Mn₃OF₅ (space group Cmmm, #65) was studied in r2SCAN, where its G-modulus equals 34 GPa and its elastic modulus equals 92 GPa.
Within Meep, on r2SCAN+rVV10, Al₂Ba₃Ge₃ (space group Cmcm, #63) is found to have a WGP ER (λ = 193 nm) of 8.8 dB and a TM transmittance of the wire-grid polarizer at 193 nm of 25 %.
SrLaSi4 (space group I-4m2) was studied in r2SCAN, where its defect-free London length λL calculated with r2SCAN, including the spin-orbit correction if any equals 58 nm, its ξ0 (clean limit, r2SCAN + any SOC correction) equals 1298 nm, its electron–phonon coupling constant times mean square phonon energy (r2SCAN, including any spin–orbit correction) equals 267 meV² and its logarithmic average phonon frequency ω_log in r2SCAN, including any spin-orbit correction equals 20.5 meV.
Within r2SCAN, two-layer pseudowollastonite (CaSiO₃) is found to have a K0 of 89 GPa. When it is measured, the bulk modulus is 76 GPa (single crystal, single-crystal XRD in diamond anvil cell to 13.6 GPa).
RbGa7 (space group R-3m) was studied in r2SCAN, where its net magnetic moment μ equals 0.0 μ_B/atom.
Within r2SCAN, MoTbO₄Cl (110) (space group C2/m, #12) is found to have a surface energy of 0.5 J/m^2.
Co₄Fe₅ (109) (space group I4/mmm, #139) was studied in r2SCAN, where its surface energy equals 2.7 J/m^2.
Ti₂Cd₃O₇ (space group Cmc2₁, #36) was studied in HSE06, where its calculated min. direct gap equals 3.63 eV and its calculated Eg (with SOC) equals 3.63 eV.
Within r2SCAN, FeMnB₂ (space group P2₁/m, #11) is found to have a ρ of 6.67 g cm⁻³, a decomposition energy (negative if stable) of 23 meV/atom, a cohesive energy (E_coh) of 5.43 eV per atom and a D(EF) of 0.41 per eV per atom.
alpha-TiNBr (space group Pmmn) was studied in r2SCAN+D4, where its K0 equals 45 GPa.
Within Boltzmann equation in the hybrid HSE06, CaF₂ (space group Fm3̄m, #225) (temperature: 300) is found to have an orientationally averaged κph at room temperature from the BTE with HSE06 force constants of 8.17 W/(m K), a κL along the lowest-κ direction at room temperature (HSE06, BTE) of 8.17 W/(m K), a ratio of largest to smallest principal lattice thermal conductivity at room temperature from the phonon Boltzmann equation at the HSE06 level of 1.00, an average phonon linewidth as a percentage of frequency at room temperature from a BTE calculation at the HSE06 level of 3.53 % and a proportion of lattice thermal conductivity due to interband phonon tunnelling at room temperature (Boltzmann transport, HSE06) of 6.83 %. In experiments on it, the thermal conductivity is 9.71 W/(m K) (298 K).
Within r2SCAN, without spin-orbit coupling, over all directions, Ta₃YO₉ (space group P2₁/m, #11) is found to have a conduction-band effective mass of 1.03 mₑ.
Within r2SCAN, Zr₃AlN₄ (110) (space group Pm3̄m, #221) is found to have a WF of 2.5 eV.
Within r2SCAN+rVV10, Cd₂Na₁₃ (space group P1̄, #2) is found to have a net magnetic moment μ of 0.0 μ_B/atom.
rhombohedral Nb₂PbO₆ (space group R3m, #160) was studied in r2SCAN+rVV10, where its ρ equals 6.71 g cm⁻³, its decomposition energy (negative if stable) equals 12 meV/atom and its cohesive energy (E_coh) equals 6.39 eV per atom. As measured, it has a density of 6.48 g/cm³ (changbaiite).
SnK₂Te₃ (space group Cmce, #64) was studied in r2SCAN+rVV10, where its calculated VBM–CBM gap equals 1.2 eV.
Within a photodiode's simulation (drift-diffusion, with HSE06's gap and AMSET on r2SCAN's bands), α-Hf2O(PO4)2 (space group C2/m) (remark: for evenly absorbed light, since the calculation absorbs none) is found to have a PD bandwidth of 0.54 GHz and a J_sat of 172.3 A/cm².
Within phonons alone in r2SCAN, at 300 K, Y8As4S3 (space group C2/m) is found to have an electron MFP at room temperature from r²SCAN of 6.1 nm.
CdHgPCl (space group Pna2₁, #33) was studied in HSE06 with spin-orbit coupling, where its calculated VBM–CBM gap equals 2.9 eV.
Ba2Ga3Sn (space group P3m1) (spin-orbit: if heavy) was studied in Ziman's formula (on r2SCAN's electron-phonon coupling, with PBEsol's spin-orbit correction), where its d ln ρe-ph/dT at room temperature (r2SCAN, SOC-corrected where applicable) equals 0.345 % per K.
W₅Li₇O₁₆ (space group P1, #1) was studied in r2SCAN+U, where its ρ equals 6.94 g cm⁻³ and its decomposition energy (negative if stable) equals 57 meV/atom.
GaIr₂SrSi (space group P4/nmm, #129) was studied in r2SCAN, intrinsic part, bands filled at 300 K, where its SHC for spin along the spin-current direction (r2SCAN) equals 86 ħ/e S/cm and its spin Hall conductivity σSH from the r2SCAN meta-GGA equals 514 ħ/e S/cm.
Within r2SCAN, Ba3SiO (space group Pnma) is found to have a K0 of 41 GPa.
Co₄Y₃ (space group Immm, #71) was studied in r2SCAN+DMFT at 600 K with a fixed double counting, where its visible light transmittance of a 10 nm metal film (DMFT) equals 20 %, its paramagnetic gap from the DMFT optics calculation equals 0.0 eV, its DMFT optical spectral weight below 0.5 eV relative to band theory equals 98 %, its DMFT absorption coefficient at 5000 nm equals 19.8 per μm, its reflectivity at 5000 nm (DMFT) equals 77 % and its solar absorptance αs of a planar surface (DMFT) equals 39.1 %.